[r2SCAN] Na2Cr3Hf4Si3O24 (P-1): magnetization M = 0.0 μ_B/atom
[HSE06] N4WZn3 (P-43m, cubic): formation enthalpy = -0.3 eV atom⁻¹
[r2SCAN] BiGeAsO6 (P312): magnetization M = 0.0 μ_B/atom
[r2SCAN] N8Sc3TaZr3 (P2/m, monoclinic): G = 152 GPa, Young's modulus of elasticity = 369 GPa
[r2SCAN+rVV10] Br4In3 (Pm-3m, cubic), (310) surface: surface energy = 0.0 J m-2
[HSE06] half-Heusler IrSnTa: calculated energy band gap = 1.6 eV; vs experiment: optical gap = 2.4 eV (diffuse reflectance)
[r2SCAN+rVV10] LiS4Sb2 (Fd-3m, cubic): crystallographic density Dx = 3.88 g/cc, E_hull (compound itself excluded from the hull) = 84 meV atom⁻¹, cohesive energy of the solid = 3.27 eV atom⁻¹, density of states at the Fermi energy = 0.85 per eV per atom
[r2SCAN] Al3CuSb2Te2 (Pmc21, orthorhombic), (010) surface: ionization energy = 4.9 eV
[HSE06 with spin-orbit coupling where it matters, at 300 K] CdF5Ga (C2/c, monoclinic), carriers: electrons: electron density-of-states effective mass (HSE06) = 0.46 mₑ
[r2SCAN+rVV10] NdSbSe (Pnma) (remark: 4f moments left out): magnetization M = 0.0 μ_B/atom
[HSE06] BiLa2NaSSe (R3m, rhombohedral): calculated minimum vertical gap between the valence and conduction bands = 1.68 eV
[r2SCAN] B4CoMg (Cmmm, orthorhombic): bulk modulus K = 210 GPa
[HSE06] PbC2NH8I2Br (P1, triclinic): calculated energy band gap = 2.3 eV
[rev-vdW-DF2] HgS2Ta (P63/mmc, hexagonal): crystallographic density Dx = 8.48 g/cc, E_hull (compound itself excluded from the hull) = 20 meV atom⁻¹, density of states at the Fermi energy = 0.62 per eV per atom
[full matrix elements in PBEsol, on HSE06's bands] hexagonal lanthanum oxide, carriers: electrons: μe from full e–ph matrix elements = 14 cm²/(V s)
[r2SCAN] ilmenite-type zinc metagermanate: crystallographic density Dx = 6.26 g/cc, cohesive energy of the solid = 4.53 eV atom⁻¹
[HSE06+D3] BaBi2O4 (R-3m, rhombohedral): magnetization M = 0.0 μ_B/atom
[r2SCAN] BrO2Pa (Cmcm, orthorhombic): magnetization M = 0.0 μ_B/atom
[r2SCAN] CaCrFKO4 (P21/c, monoclinic): crystallographic density Dx = 2.79 g/cc, E_hull (compound itself excluded from the hull) = 31 meV atom⁻¹, cohesive energy of the solid = 4.99 eV atom⁻¹
[r2SCAN] SnGeO4 (I41md): ε_elec from r2SCAN = 4.13
[r2SCAN] O9Sc2Si3 (P-1, triclinic): bulk modulus K = 142 GPa
[r2SCAN0] W2Si3O12 (R-3c): formation enthalpy = -2.6 eV atom⁻¹
[r2SCAN+rVV10] Cl4Na2Sn (Fmm2, orthorhombic): mean atomic volume = 26 Å3/atom
[r2SCAN] BiLaO4 (C2/c, monoclinic), (010) surface: surface energy = 0.8 J m-2
[r2SCAN] ordered Cd0.5Zn0.5Sb1.5As0.5 (P41, tetragonal): mean atomic volume = 31 Å3/atom
[r2SCAN+rVV10] CuAu-ordered copper aluminum diselenide: formation enthalpy = -0.7 eV atom⁻¹
[r2SCAN+rVV10] IrLiTe (P63/mmc, hexagonal): formation enthalpy = 0.0 eV atom⁻¹
[BSE on r2SCAN] F6NOSb (P1, triclinic): O K-edge linear dichroism = 15.45 Mb, BSE depth of the lowest-energy O K-edge XAS peak below the CBM = 7.9 eV
[Boltzmann equation in PET-MAD, on a structure that the potential relaxed and DFT didn't] HfPtSi (F-43m, cubic), temperature: 300: average κL at room temperature (MLIP, BTE) = 31.13 W/m-K, BTE-calculated κ_latt in the direction of easiest heat flow at room temperature (ML interatomic potential) = 31.13 W/m-K, min. principal κL (300 K, BTE, MLIP) = 31.13 W/m-K, κL,max/κL,min at room temperature (MLIP, BTE) = 1.00, average lattice thermal conductivity without isotope scattering at room temperature from the Boltzmann transport equation with a machine-learned interatomic potential = 32.39 W/m-K, mean frequency-normalised phonon linewidth at room temperature from MLIP-based Boltzmann transport = 0.18 %
[Boltzmann equation in r2SCAN] AlLaO6Te (P312, trigonal), temperature: 300: orientation-averaged phonon thermal conductivity at room temperature from r²SCAN Boltzmann transport calculations = 8.30 W/m-K, minimum over directions of the r2SCAN lattice thermal conductivity (LTC) at room temperature = 7.30 W/m-K, highest-to-lowest directional ratio of lattice thermal conductivity κl at room temperature obtained by solving the BTE with r2SCAN force constants = 1.22, mean phonon Γ/ω at room temperature (r2SCAN BTE) = 1.13 %, fraction of the phonon thermal conductivity carried by interband tunneling at room temperature (r2SCAN BTE) = 2.22 %
[Eliashberg theory (on r2SCAN's linear response, with PBEsol's spin-orbit correction)] Hf2ZrTcO (P4/mmm), spin-orbit: if heavy: clean-limit coherence length (r2SCAN, with any SOC correction) = 71 nm, relative width of the superconducting gap distribution on the Fermi surface in r2SCAN, with any spin-orbit coupling correction = 226 %, product λ⟨ω²⟩ of EPC constant and mean square phonon frequency in r2SCAN, with any SOC correction = 336 meV²
[r2SCAN] MgNd2O6Sn (P21/c, monoclinic): formation enthalpy = -3.0 eV atom⁻¹